With r²SCAN, we obtain for orthorhombic YZrCo6B4 (Pmmm, No. 47) a magnetic moment at the Zr site of 0.13 μB.
With r2SCAN+rVV10, we obtain for triclinic C6H16Cl6N4O4Re (P-1, No. 2) a magnetic moment at the Re site of 1.82 μB.
Calculations on Nb6Cr5Fe (Immm) with r²SCAN yield a magnetic moment at the Fe site of -0.84 μB.
Calculations on K2SrNpCl8 (P2/m) with r2SCAN+rVV10 yield a magnetic moment at the Np site of 2.91 μB.
Calculations on rhombohedral Y4Sc3 (R-3, No. 148) with r²SCAN yield a magnetic moment at the Sc site of 0.20 μB.
With r²SCAN, we obtain for orthorhombic NiPd14Ga (Amm2, No. 38) a magnetic moment at the Ni site of 1.18 μB.
Calculations on tetragonal TiNi14Sn (P4/mmm, No. 123) with r²SCAN yield a magnetic moment at the Ti site of -0.21 μB.
Calculations on monoclinic Y2NiMnO6 (YNMO) (P21/c, No. 14) with r2SCAN+U yield a magnetic moment at the Ni site of 1.65 μB and a magnetic moment at the Mn site of 2.71 μB. As measured, Y2NiMnO6 (P21/c) has an ordered moment of 1.77 μB (for Ni, 10 K, neutron powder diffraction) and an ordered moment of 3.12 μB (for Mn, 10 K, neutron powder diffraction).
Calculations on tetragonal TiNi14Sb (P4/mmm, No. 123) with r²SCAN yield a magnetic moment at the Ti site of -0.21 μB.
With r²SCAN, we obtain for Sc4RhBi (P21/m) a magnetic moment at the Bi site of -0.03 μB.
Calculations on monoclinic LiCu(SO4)(OH) (P21/m, No. 11) with r2SCAN+U yield a magnetic moment at the Cu site of 0.74 μB.
Calculations on RbCuScCl6 (C2) with r2SCAN+rVV10 yield a magnetic moment at the Cu site of 0.59 μB.
Calculations on triclinic Cs2Cu3NiF10 (P-1, No. 2) with r2SCAN+U yield a magnetic moment at the Ni site of -1.73 μB.
Calculations on Hf3Ti2Ga3 (P63/mcm) with r²SCAN yield a magnetic moment at the Hf site of 0.04 μB and a magnetic moment at the Ti site of 0.56 μB.
With r²SCAN, we obtain for FePd2Te2 (Ibam) a magnetic moment at the Fe site of 2.95 μB and a magnetic moment at the Te site of -0.04 μB.
Calculations on trigonal Mn2BrF3 (P-3m1, No. 164) with r2SCAN+U+rVV10 yield a magnetic moment at the Br site of 0.07 μB and a magnetic moment at the F site of 0.08 μB.
With r²SCAN, we obtain for trigonal BaBiTeO6 (P312, No. 149) a magnetic moment at the Bi site of 0.12 μB and a magnetic moment at the O site of 0.11 μB.
Calculations on monoclinic CuHf2F11 (C2/c, No. 15) with r²SCAN yield a magnetic moment at the Cu site of 1.26 μB.
Calculations on hexagonal Zr2NiZn3 (P63/mmc, No. 194) with r²SCAN yield a magnetic moment at the Zr site of 0.61 μB and a magnetic moment at the Ni site of 0.05 μB.
Calculations on monoclinic TiMnAu6 (C2/m, No. 12) with r²SCAN yield a magnetic moment at the Ti site of 0.14 μB and a magnetic moment at the Mn site of 4.35 μB.
Calculations on monoclinic Rb2NpBr4Cl2 (C2/m, No. 12) with r2SCAN+rVV10 yield a magnetic moment at the Np site of 2.87 μB.
Calculations on orthorhombic Fe5NiPt6 (Cmmm, No. 65) with r²SCAN yield a magnetic moment at the Ni site of 0.90 μB.
Calculations on tetragonal Rb4CuCd3F12 (I4/mmm, No. 139) with r2SCAN+U yield a magnetic moment at the Cu site of 0.82 μB.
With r²SCAN, we obtain for tetragonal RuPd12Pt3 (P4/mmm, No. 123) a magnetic moment at the Ru site of 2.33 μB.